Simulation summary

YCu3Se3 (R-3, #148) by DFT-PBE => calculated band gap 1.03 eV; vs experimental value: YCu3Se3 (trigonal, P-3): band gap 0.88 eV (thermal gap from conductivity)
Cd4HgTe5 (Cm, #8) by SCAN => calculated band gap 0.57 eV; vs experimental value: Cd4HgTe5 (alloy, F-43m): band gap 1.05 eV (300 K, optical transmission)
AuMnC2O6 (R-3) by PW91 => calculated band gap 0.00 eV
GeSi5 (Imm2), +1% uniaxial strain along [001] by HSE06@PBE => calculated band gap 1.05 eV
AuMnSb (I-4m2, #119) by DFT-PBE => calculated band gap 0.00 eV
Cu2Co2AsSb (P4mm) by DFT-PBE => calculated band gap 0.00 eV
In5GaAlN7 (R3m), +2.4% biaxial strain in the (0001) plane by DFT-PBE => calculated band gap 0.00 eV
GeSi5N8 (Pm, #6), -1.5% biaxial strain in the (001) plane by HSE06@PBE => calculated band gap 5.58 eV
rock salt NaF by PBE+D4 => calculated band gap 6.08 eV; vs experimental value: band gap 11.6 eV (NaCl structure)
Cs2SnGeBr3Cl3 (Pmmm), -3% biaxial strain in the (001) plane by DFT-PBEsol => calculated band gap 0.00 eV
WMo2GeSi5 (Cm), -2.4% uniaxial strain along [010] by DFT (r2SCAN) => calculated band gap 0.00 eV
WMoS3Se (P3m1, #156), +0.5% biaxial strain in the (0001) plane by DFT (r2SCAN) => calculated band gap 0.84 eV
MAX-phase Ti2AlN by BLYP => calculated band gap 0.00 eV; vs experimental value: band gap 0 eV (MAX phase, a metal, no gap)
YScInN3 (Cm, #8), +3% shear strain between [001] and [010] by mBJ => calculated band gap 1.87 eV
rutile HfO2, -1.5% biaxial strain in the (001) plane by DFT-PBE => calculated band gap 4.09 eV; vs experimental value: unstrained HfO2 (phase not stated): band gap 5.8 eV
ZnHgTe2 (P-4m2, #115) by DFT-PBEsol (remark: doubtful: the gap is so narrow that the bands may be crossed or inverted) => calculated band gap 0.14 eV
In2O3 (R-3), +3.6% shear strain between [0001] and [11-20] by BLYP+D3(BJ) => calculated band gap 0.82 eV; vs experimental value: unstrained In2O3 (Ia-3): band gap 2.95 eV (ceramic, diffuse reflectance)
α-MgH2 (P4_2/mnm, #136) by DFT-PBE => calculated band gap 3.66 eV
GaAl4P5 (I-4m2, #119), +1% biaxial strain in the (001) plane by DFT-PBE => calculated band gap 1.53 eV
RuO2, 2D sheet by DFT (r2SCAN) => calculated band gap 0.00 eV
Ba2HfZrO6 (P4/mmm, #123), -2.4% biaxial strain in the (110) plane by DFT-PBE => calculated band gap 3.29 eV
Bi3SbTe6 (R3m, #160), +2% biaxial strain in the (0001) plane, other dimensions held by DFT (LDA) (remark: doubtful: the gap is so narrow that the bands may be crossed or inverted) => calculated band gap 0.10 eV
CsKO (F-43m, #216), -0.8% biaxial strain in the (111) plane by WC => calculated band gap 1.92 eV
GeBi2Te4, 2D sheet, +3% biaxial strain in its plane by HSE06@PBE => calculated band gap 0.41 eV
HfSnSe4, 2D sheet, +2% uniaxial strain along a shortest lattice vector, other dimensions held by DFT-PBE => calculated band gap 0.00 eV
In2AlN3 (P3m1, #156) by HSE06@PBE => calculated band gap 1.23 eV
CoSe (P63/mmc), on the lattice of TiSe by DFT-PBE => calculated band gap 0.00 eV
H2CdGeO4 (Pm, #6), -1% biaxial strain in the (001) plane by HSE06@PBE => calculated band gap 3.09 eV
In3GaPSb3 (Pmm2, #25), +2.25% biaxial strain in the (001) plane by DFT-PBE => calculated band gap 0.00 eV
IrCoNiSi6 (I4mm, #107), +1.5% biaxial strain in the (001) plane by AM05 => calculated band gap 0.00 eV
tetragonal Ruddlesden-Popper Sr3Hf2O7, +1.6% biaxial strain in the (001) plane by PBE0 => calculated band gap 5.86 eV
MoTa2VO8 (Cm, #8), -1% biaxial strain in the (001) plane by DFT-PBE (remark: doubtful: the gap is so narrow that the bands may be crossed or inverted) => calculated band gap 0.04 eV